Simulation summary

Calculations on the (11-20) Hg3SeTe2 surface in P3m1, trigonal (4.5 Å thick film) with LDA yield an electron affinity (EA) of 3.68 eV.

With PBEsol, we obtain for the (1 0 0) CrNbO4 surface in I-4m2, tetragonal (7.7 Å thick film) an electron affinity (EA) of 4.58 eV.

Calculations on the (0 1 0) monoclinic Cu2SnS3 surface (17.2 Å thick film) with PBEsol yield an electron affinity (EA) of 4.91 eV.

With PBEsol, we obtain for a 2D sheet of ordered GaSe0.625S0.375 (remark: doubtful) an electron affinity (EA) of 3.83 eV.

With LDA, we obtain for the (0 0 1) Na4ZnCdS4 surface in I222, orthorhombic (16.3 Å thick film) an electron affinity (EA) of 3.05 eV.

Calculations on the (1 1 0) PbSn4Se5 surface in I4/mmm, tetragonal (6.0 Å thick film) with PBEsol yield an electron affinity (EA) of 3.43 eV.

Calculations on the Cd_Al defect (next to 1 Al and 3 S) in a sheet of ordered AlSe0.5S0.5 (12.5% Cd doping) with RPBE (remark: doubtful) yield an electron affinity (EA) of 5.97 eV.

Calculations on a 2D sheet of Sn2Ge2Se5O3 with HSE06 yield an electron affinity (EA) of 5.33 eV.

Calculations on the (0 1 0) KHS surface in P2_1/m, monoclinic (4.9 Å thick film) with PBE yield an electron affinity (EA) of 1.83 eV.

With r2SCAN+D3(BJ), we obtain for a 2D sheet of AlSe in C2/m, monoclinic (1-layer) an electron affinity (EA) of 3.37 eV.

With PBEsol, we obtain for the (1 1 0) antifluorite K2PtCl6 surface (3.4 Å thick film) an electron affinity (EA) of 4.49 eV.

Calculations on the (0 1 0) Sc2InAlN4 surface in C2/m, monoclinic (7.9 Å thick film) with PBE yield an electron affinity (EA) of 3.38 eV.

In experiments on CuInS2 (chalcopyrite, I-42d), the electron affinity is 4.04 eV. With PBE, we obtain for the (1 1 0) chalcopyrite CuInS2 surface (5.8 Å thick film) an electron affinity (EA) of 4.26 eV.

Calculations on a 2D sheet of SnGeSeTe in Pm, monoclinic (1-layer) with HSE06@PBE (remark: doubtful) yield an electron affinity (EA) of 3.20 eV.

Calculations on the (11-20) surface of Sn5C4Ge in R3m (7.5 Å film) with BLYP yield an electron affinity (EA) of 3.91 eV.

In the lab, GeSe (Pnma) shows an electron affinity of 4.27 eV (ionisation energy less the band gap). With LDA, we obtain for a sheet of α-GeSe in Pnma (2 layers) an electron affinity (EA) of 3.80 eV.

In experiments on TiO2 (rutile, P42/mnm), the electron affinity is 4 eV (single crystal, vacuum-reduced n-type, derived using Au work function 4.9 eV, Au Schottky barrier height). With LDA, we obtain for the (0 1 0) TiO2 surface in Pnma, orthorhombic (7.5 Å thick film) an electron affinity (EA) of 4.92 eV.

With PBE+D3(BJ), we obtain for the (10-10) LuF3 surface in P-3m1, trigonal (9.9 Å thick film) an electron affinity (EA) of 2.17 eV.

In experiments on BN (cubic, F-43m), the electron affinity is -0.3 eV. With revPBE, we obtain for the (10-10) w-BN surface (6.6 Å thick film) an electron affinity (EA) of 1.10 eV.

Experiment gives SnS2 (P-3m1) an electron affinity of 4.2 eV. Calculations on a 2D sheet of 4H-SnS2 in P6_3mc, hexagonal (3 monolayers) with LDA (remark: doubtful) yield an electron affinity (EA) of 5.56 eV.

Calculations on the (11-20) ordered Sn0.25Si0.25Ge0.5 surface in R3m, rhombohedral (8.2 Å slab, dangling bonds saturated with H) with LDA yield an electron affinity (EA) of 3.71 eV.

Calculations on the (110) surface of Mg3Zn2O5 in I4/mmm (4.2 Å film) with r2SCAN+D3(BJ)-ATM yield an electron affinity (EA) of 2.41 eV.

With HSE06@PBE, we obtain for the (100) surface of matlockite-type BaFCl in P4/nmm (8.9 Å film) an electron affinity (EA) of 1.04 eV.

Calculations on the (1 0 1) Bi2O2Te surface in I4/mmm, tetragonal (11.5 Å thick film) with PBEsol yield an electron affinity (EA) of 3.48 eV.